[DFT-r2SCAN] Mn2SnS4 (Pnma): largest atom-resolved magnetic moment = 4.33 μB, μ_0M_s = 0.00 T, lowest energy among non-FM spin configurations, referenced to FM = -60 meV per magnetic atom
[DFT-r2SCAN] Ca3Ti5O12 (Ia-3d) (remark: the magnetic order is undecided): largest atom-resolved magnetic moment = 0.63 μB, μ_0M_s = 0.09 T
[DFT-r2SCAN] Fe3Zn5 (P4/mmm): largest atom-resolved magnetic moment = 2.83 μB, μ_0M_s = 0.89 T, spin polarization ratio at the Fermi energy (absolute value) = 52 %, lowest energy among non-FM spin configurations, referenced to FM = 5 meV per magnetic atom
[r2SCAN+U] NiAs2O4 (P42/mbc): largest atom-resolved magnetic moment = 1.70 μB, μ_0M_s = 0.00 T, lowest energy among non-FM spin configurations, referenced to FM = -7 meV per magnetic atom
[DFT-r2SCAN] KRu4O8 (I4/m): largest atom-resolved magnetic moment = 0.80 μB, μ_0M_s = 0.00 T, spin polarization ratio at the Fermi energy (absolute value) = 0.00 %, lowest energy among non-FM spin configurations, referenced to FM = -65 meV per magnetic atom
[DFT-r2SCAN] Sc2Mn3Al (C2): largest atom-resolved magnetic moment = 3.62 μB, μ_0M_s = 0.00 T, spin polarization ratio at the Fermi energy (absolute value) = 0.00 %, lowest energy among non-FM spin configurations, referenced to FM = -103 meV per magnetic atom
[r2SCAN+rVV10] Mg6AlO8 (Fm-3m) (remark: the magnetic order is undecided): largest atom-resolved magnetic moment = 0.13 μB, μ_0M_s = 0.08 T, spin polarization ratio at the Fermi energy (absolute value) = 71 %, lowest energy among non-FM spin configurations, referenced to FM = 2 meV per magnetic atom
[DFT-r2SCAN] Sc7Al3 (Cmmm) (remark: the magnetic order is undecided): largest atom-resolved magnetic moment = 0.35 μB, μ_0M_s = 0.00 T, spin polarization ratio at the Fermi energy (absolute value) = 0.00 %, lowest energy among non-FM spin configurations, referenced to FM = 0.0 meV per magnetic atom
[DFT-r2SCAN] YZr5O12 (P1): largest atom-resolved magnetic moment = 0.46 μB
[DFT-HSE06] TaNbO4 (C2/m): largest atom-resolved magnetic moment = 0.34 μB, μ_0M_s = 0.00 T, lowest energy among non-FM spin configurations, referenced to FM = -6.8 meV per magnetic atom
[DFT-r2SCAN] Pr3Co13B2 (P6/mmm) (remark: 4f moments left out; the magnetic order is undecided): largest atom-resolved magnetic moment = 1.94 μB, μ_0M_s = 0.83 T, spin polarization ratio at the Fermi energy (absolute value) = 57 %, lowest energy among non-FM spin configurations, referenced to FM = 2 meV per magnetic atom; vs observed: saturation moment per atom 1.111 μB (5 K, saturation magnetisation)
[DFT-r2SCAN] AcTiO3 (Pm-3m): largest atom-resolved magnetic moment = 0.33 μB, μ_0M_s = 0.00 T, spin polarization ratio at the Fermi energy (absolute value) = 0.00 %, lowest energy among non-FM spin configurations, referenced to FM = -8 meV per magnetic atom
[r2SCAN+U] Cu4MnTe4 (C2/m): largest atom-resolved magnetic moment = 4.51 μB, μ_0M_s = 0.24 T, spin polarization ratio at the Fermi energy (absolute value) = 15 %, lowest energy among non-FM spin configurations, referenced to FM = 6 meV per magnetic atom
[DFT-r2SCAN] NiInF6 (P-1): largest atom-resolved magnetic moment = 0.87 μB, μ_0M_s = 0.12 T, lowest energy among non-FM spin configurations, referenced to FM = 68 meV per magnetic atom
[DFT-r2SCAN] Fe8Zn (I4/mmm): largest atom-resolved magnetic moment = 2.81 μB, μ_0M_s = 2.29 T, spin polarization ratio at the Fermi energy (absolute value) = 50 %, lowest energy among non-FM spin configurations, referenced to FM = 232 meV per magnetic atom
[DFT-HSE06] spinel zinc manganite: largest atom-resolved magnetic moment = 3.30 μB, μ_0M_s = 0.00 T, lowest energy among non-FM spin configurations, referenced to FM = -51 meV per magnetic atom
[DFT-r2SCAN] Ba6PdPt (P-31c) (remark: the magnetic order is undecided): largest atom-resolved magnetic moment = 0.02 μB, μ_0M_s = 0.02 T, spin polarization ratio at the Fermi energy (absolute value) = 10 %
[DFT-r2SCAN] MnScGaS4 (Pnma): largest atom-resolved magnetic moment = 4.33 μB, μ_0M_s = 0.00 T, lowest energy among non-FM spin configurations, referenced to FM = -7 meV per magnetic atom
[DFT-r2SCAN] Fe2VSi (Fm-3m): largest atom-resolved magnetic moment = 1.45 μB, μ_0M_s = 0.00 T, spin polarization ratio at the Fermi energy (absolute value) = 0.00 %
[DFT-r2SCAN] ScTa2O6 (P321): largest atom-resolved magnetic moment = 0.21 μB, μ_0M_s = 0.11 T, spin polarization ratio at the Fermi energy (absolute value) = 62 %, lowest energy among non-FM spin configurations, referenced to FM = 5 meV per magnetic atom
[r2SCAN+U] KGdCuO3 (C2/m): largest atom-resolved magnetic moment = 6.86 μB, μ_0M_s = 0.00 T, lowest energy among non-FM spin configurations, referenced to FM = -80 meV per magnetic atom
[r2SCAN+U] MnGe2O6 (P4_2/mnm): largest atom-resolved magnetic moment = 2.60 μB, μ_0M_s = 0.42 T, lowest energy among non-FM spin configurations, referenced to FM = 1 meV per magnetic atom
[DFT-r2SCAN] V3Re (Fm-3m) (remark: the magnetic order is undecided): largest atom-resolved magnetic moment = 0.19 μB, μ_0M_s = 0.04 T, spin polarization ratio at the Fermi energy (absolute value) = 12 %, lowest energy among non-FM spin configurations, referenced to FM = 1 meV per magnetic atom
[r2SCAN+U] LiTiVO4 (Imma): largest atom-resolved magnetic moment = 1.49 μB, μ_0M_s = 0.00 T, lowest energy among non-FM spin configurations, referenced to FM = -8 meV per magnetic atom
[r2SCAN+rVV10] Fe7Al3 (R-3m): largest atom-resolved magnetic moment = 2.68 μB, μ_0M_s = 1.63 T, spin polarization ratio at the Fermi energy (absolute value) = 65 %, lowest energy among non-FM spin configurations, referenced to FM = 24 meV per magnetic atom
[DFT-r2SCAN] GeIrO4 (Cmmm) (remark: the magnetic order is undecided): largest atom-resolved magnetic moment = 0.36 μB, μ_0M_s = 0.00 T, spin polarization ratio at the Fermi energy (absolute value) = 0.00 %, lowest energy among non-FM spin configurations, referenced to FM = -4 meV per magnetic atom
[r2SCAN+U] K4Fe3F12 (R-3m) (remark: the magnetic order is undecided): largest atom-resolved magnetic moment = 4.00 μB, μ_0M_s = 0.26 T, lowest energy among non-FM spin configurations, referenced to FM = -47 meV per magnetic atom; vs observed: net moment 0.285 μB/atom (at 10 K, by magnetisation and neutron diffraction, on a powder)
[DFT-r2SCAN] Ni4Pt7 (P-1): largest atom-resolved magnetic moment = 1.07 μB, μ_0M_s = 0.48 T, spin polarization ratio at the Fermi energy (absolute value) = 53 %, lowest energy among non-FM spin configurations, referenced to FM = 43 meV per magnetic atom
[r2SCAN+U] Fe2Sc4O9 (P-3c1): largest atom-resolved magnetic moment = 3.99 μB, μ_0M_s = 0.00 T, lowest energy among non-FM spin configurations, referenced to FM = -3.5 meV per magnetic atom
[DFT-r2SCAN] hcp Fe (P63/mmc): largest atom-resolved magnetic moment = 2.87 μB, μ_0M_s = 2.65 T, spin polarization ratio at the Fermi energy (absolute value) = 74 %, lowest energy among non-FM spin configurations, referenced to FM = 109.7 meV per magnetic atom; vs observed: Fe (cubic): saturation magnetisation 2.16 T (298 K); Fe (γ, Fm-3m): ordered moment 0.7 μB (for Fe, neutron diffraction)
[r2SCAN+rVV10] Ir3S8 (R-3): largest atom-resolved magnetic moment = 0.21 μB, μ_0M_s = 0.00 T, lowest energy among non-FM spin configurations, referenced to FM = -17 meV per magnetic atom
[DFT-r2SCAN] FeCo4Ni8 (C2/m): largest atom-resolved magnetic moment = 3.02 μB, μ_0M_s = 1.33 T, spin polarization ratio at the Fermi energy (absolute value) = 67 %, lowest energy among non-FM spin configurations, referenced to FM = 60 meV per magnetic atom